First-principles data

Task: estimate the PET-OMat-S (machine-learned potential) result for LiBPbO4 (space group I-4, #82) (on the lattice of LiBGeO4) (remark: without LO-TO splitting).
Answer: top optical phonon 980 cm-1

Task: estimate the GGA-PBEsol result for W2N (space group I4_1/amd, #141) (remark: without LO-TO splitting).
Answer: top optical phonon 653 cm-1

Q: What does PET-OMAD-S (machine-learned potential) give for Li2PdGa (space group F-43m) (remark: without LO-TO splitting)?
A: The top optical phonon is 419 cm-1.

Q: What does GGA-PBEsol give for ordered Mg0.5Hg0.5Se (space group P3m1, #156) (remark: without LO-TO splitting)?
A: The top optical phonon is 270 cm-1.

Task: estimate the GGA-PBEsol result for Heusler Ni2MgSb (remark: without LO-TO splitting).
Answer: top optical phonon 284 cm-1

Q: What does GGA-PBEsol give for Ta2TiCN2 (space group P-6m2) (remark: without LO-TO splitting)?
A: The top optical phonon is 684 cm-1.

Q: What does SevenNet-0 (machine-learned potential) give for B2 PdCu (space group Pm-3m) (-1.2% biaxial strain in the (001) plane) (remark: without LO-TO splitting)?
A: The top optical phonon is 196 cm-1.

Q: What does GGA-PBEsol give for NbTi2ZrN4 (space group P4mm, #99) (remark: without LO-TO splitting)?
A: The top optical phonon is 610 cm-1.

Q: What does PET-OMAD-S (machine-learned potential) give for AlGaBP3 (space group P3m1, #156) (remark: without LO-TO splitting)?
A: The top optical phonon is 702 cm-1.

Measurements on PbSe (NaCl type, Fm-3m) at ambient pressure find a zone-centre TO phonon of 44 cm⁻¹ (77 K).
Q: What does GGA-PBEsol give for B1 PbSe (at 4 GPa) (remark: without LO-TO splitting)?
A: The top optical phonon is 81 cm-1.

Task: estimate the r²SCAN result for ordered Ta0.5Nb0.5C (space group P-6m2, #187) (remark: without LO-TO splitting).
Answer: top optical phonon 674 cm-1

Experimentally, BP (zinc blende, F-43m) at ambient pressure has a highest zone-centre phonon of 794 cm⁻¹ (300 K, Raman scattering).
Task: estimate the GGA-PBEsol result for zinc-blende BP (space group F-43m, #216) (at 2 GPa) (remark: without LO-TO splitting).
Answer: top optical phonon 819 cm-1

Measurements on GeTe (R3m) find a highest zone-centre phonon of 140 cm⁻¹ (rhombohedral, A1 mode, Raman).
Task: estimate the PET-OMAD-S (machine-learned potential) result for rhombohedral GeTe (remark: without LO-TO splitting).
Answer: top optical phonon 109 cm-1

Q: What does GGA-PBEsol give for L12 Ni3Si (+1.6% uniaxial strain along [111], other dimensions held) (remark: without LO-TO splitting)?
A: The top optical phonon is 330 cm-1.

Q: What does GGA-PBE give for SnAl2 (space group Fm-3m, #225) (remark: without LO-TO splitting)?
A: The top optical phonon is 176 cm-1.

Q: What does GGA-PBEsol give for zircon-type ScPO4 (space group I41/amd) (remark: without LO-TO splitting)?
A: The top optical phonon is 1055 cm-1.

Task: estimate the GGA-PBEsol result for AuCu3-type In3Y (remark: without LO-TO splitting).
Answer: top optical phonon 167 cm-1

Task: estimate the LDA result for CsCl-type AgMg (+1.5% biaxial strain in the (001) plane) (remark: doubtful: the k-mesh, or the interpolation on it, may be too coarse; without LO-TO splitting).
Answer: top optical phonon 221 cm-1

Task: estimate the EAM (force field) result for L11 PtCu (space group R-3m) (+4.5% uniaxial strain along [0001]) (remark: without LO-TO splitting).
Answer: top optical phonon 216 cm-1

In experiments on GaCuO2 (rhombohedral delafossite, R-3m), the highest zone-centre phonon is 729 cm⁻¹ (Raman spectroscopy).
Task: estimate the GGA-PBEsol result for 2H delafossite GaCuO2 (remark: without LO-TO splitting).
Answer: top optical phonon 758 cm-1

Experimentally, ZrC (Fm-3m) has a zone-centre TO phonon of 13 THz (zone-centre optical mode, TO and LO not distinguished).
Task: estimate the GGA-PBEsol result for rock-salt ZrC (remark: without LO-TO splitting).
Answer: top optical phonon 442 cm-1

Task: estimate the GGA-PBEsol result for SnTiY (space group P4/nmm, #129) (remark: without LO-TO splitting).
Answer: top optical phonon 229 cm-1

Task: estimate the GGA-PBE result for AlRuWTi (space group F-43m, #216) (remark: without LO-TO splitting).
Answer: top optical phonon 320 cm-1

Q: What does r²SCAN give for CsCl-type GaRu (remark: without LO-TO splitting)?
A: The top optical phonon is 221 cm-1.

Q: What does GGA-PBEsol give for NaBiSe2 (space group R-3m) (remark: without LO-TO splitting)?
A: The top optical phonon is 166 cm-1.

Task: estimate the PET-OMat-S (machine-learned potential) result for PbSb2O6-type SrSb2O6 (remark: without LO-TO splitting).
Answer: top optical phonon 632 cm-1

Task: estimate the GGA-PBE result for IrCu (space group P4/mmm) (remark: without LO-TO splitting).
Answer: top optical phonon 238 cm-1

Task: estimate the PET-OMAD-S (machine-learned potential) result for rock-salt TaC (at 6 GPa) (remark: without LO-TO splitting).
Answer: top optical phonon 583 cm-1

Q: What does GGA-PBEsol give for L12 Ga3Sc (space group Pm-3m, #221) (remark: without LO-TO splitting)?
A: The top optical phonon is 255 cm-1.

Q: What does GGA-PBE give for ordered Zr0.5Hf0.5N (space group P-6m2, #187) (remark: without LO-TO splitting)?
A: The top optical phonon is 632 cm-1.

Q: What does GGA-PBEsol give for β-SrCN2 (space group R-3m, #166) (-0.8% biaxial strain in the (0001) plane) (remark: without LO-TO splitting)?
A: The top optical phonon is 2050 cm-1.

Q: What does GGA-PBEsol give for TlYTe2 (space group R-3m, #166) (remark: without LO-TO splitting)?
A: The top optical phonon is 175 cm-1.